Simulation summary

IrSi64(01-12) (No. 166) by r2SCAN → surface energy 1.47 J m⁻²
Y4Ge3 (No. 220), compare: mixture by RPBE against the same mixture relaxed again → RPBE energy relative to the mixture of competing phases -18 meV atom⁻¹
CaFe2I8 (No. 164) by r2SCAN → computed band gap 1.26 eV
LiGe2VO6 (P21/c) by r²SCAN+U → volume 11.1 Å³ per atom [measured: volume 11.04 Å³/atom (diffraction)]